Calculated properties

Crystal & Symmetry & Case & Functional & Remark & Result & observed \\
\hline
ordered Sb2Se1.5Te1.5 & Pm & 2D sheet, number of layers: 2 & HSE & doubtful & E_vac − E_CBM 4.8 eV & - \\
ordered Ga0.5Al1.5O3 & R3 & aluminum-site germanium (GeAl) (site 2 of 3), 1 out of 12 & r²SCAN+rVV10 & - & net spin magnetization integrated over the cell 1 μB; maximum site-projected spin moment 0.369 μB & - \\
HfTi3O8 & Cm & Nb substituting for Ti (11-fold site), 16.7% Nb & r²SCANh & - & calculated widest DOS gap near the Fermi level E_F 3.691 eV; calculated gap between the highest occupied and lowest unoccupied levels 0.000 eV & - \\
InGaSe2 & R3m & sheet, 2 layers & PBE+D3(BJ) & doubtful & E_vac − E_CBM 4.4 eV & - \\
CoFe & Cmmm & (100) surface, 7.0 Å film & GGA-PBEsol & - & magnetic moment 2.3 μB/atom & - \\
lithium orthosilicate & P-1 & oxygen-site nitrogen (NO) (site 2 of 4), 1 out of 16 & PBEsol+D3(BJ) & doubtful: it includes the strain energy of another functional's geometry & energy of substitution 5.4 eV & - \\
roquesite (copper indium sulfide) & - & (110) slab, 3.9 Å slab & GGA-PBEsol & - & E_vac − E_CBM 4.0 eV & CuInS2 (chalcopyrite, I-42d): electron affinity = 4.04 eV \\
WMoN2 & Imm2 & - & PET-MAD-S 1.6 (machine-learned potential) & - & volume 10 Å³/atom & - \\
Hf3S5Se & P3m1 & neutral vacant sulfur site (VS) (site 2 of 5), 36-atom host supercell, chemical potentials taken from the elemental phases & SevenNet-0+D3(BJ) (machine-learned potential) & - & energy of formation 3.4 eV & - \\
TaMoS2Te2 & P-6m2 & molybdenum-site gallium (GaMo), 1 out of 4 & rev-vdW-DF2 & - & density of states within about 0.4 eV of the Fermi energy 0.710 states/eV per atom & - \\
rock-salt potassium fluoride & - & - & PBE+D3(BJ) & - & calculated bandgap 6.3 eV & band gap = 10.7 eV (rocksalt) \\
Pb2MoWO8 & I-4 & - & r²SCAN & - & crystallographic density D_x 7.568 g/cm³; ⟨d_NN⟩ 1.926 Å; length of lattice vector a 5.475 Å; lattice parameter c 12.04 Å; average distance from W to its 4 nearest neighbors 1.797 Å; average distance from Mo to its 4 nearest neighbors 1.780 Å & PbMo0.5W0.5O4 (alloy, tungstenian wulfenite (chillagite), I41/a): density = 7.5 g/cm³ (single crystal, natural mineral, specific gravity, W:Mo about 1:1) \\
WGeSi & I4mm & (100) surface, 6.5 Å film & r²SCAN & - & ⟨d_NN⟩ 2.575 Å; vertical distance between the film's topmost and bottommost nuclei 5.134 Å; min. internuclear distance 2.522 Å & - \\
tantalum disulfide & - & 2D sheet & PBE+SOC & - & workfunction 5.9 eV & - \\
GaAlPSb(11-20) & R3m & 6.2 Å slab & GGA-PBEsol & - & workfunction 5.0 eV & - \\
Ga4AlP2As3(100) & I-4m2 & 3.9 Å slab & GGA-PBEsol & - & VBM depth below vacuum 5.4 eV & - \\
GeBiSbS4 & R3m & sheet, 2 layers & rev-vdW-DF2 & - & ⟨d_NN⟩ 2.712 Å; thickness d from the bottommost to the topmost atom 22.12 Å; average layer-to-layer distance 12.40 Å & - \\
Al2Ga2PSb3 & Amm2 & - & r²SCAN & doubtful: it includes the strain energy of another functional's geometry & ΔE_f -0.3 eV per atom & - \\
alumotantite (aluminum tantalate) & - & (010) slab, 11.3 Å slab & GGA-PBEsol & - & ⟨d_NN⟩ 1.838 Å; vertical distance between the film's topmost and bottommost nuclei 10.07 Å; min. internuclear distance 1.772 Å & - \\
zirconium ditelluride & P-3m1 & 2D sheet, number of layers: 3 & WC & - & workfunction 5.0 eV & - \\
gallium arsenide & - & thin (110)-oriented layer, approx. thickness 10 Å, N instead of the outermost As & GGA-PBE & - & workfunction 4.8 eV & - \\
calcium nitride chloride(11-20) & R-3m & 9.0 Å slab & r²SCAN+D3(BJ)-ATM & - & VBM depth below vacuum 2.9 eV & - \\
Bi2S3 & R-3m & sheet, 2 layers & HSE03 & - & calculated bandgap 1.1 eV & bulk Bi2S3 (orthorhombic, Pnma): band gap = 1.3 eV \\
CuCl & P42/ncm & sheet, 3 layers & LDA & - & calculated direct band gap 2.158 eV & bulk CuCl (F-43m): band gap = 3.3 eV (approximate) \\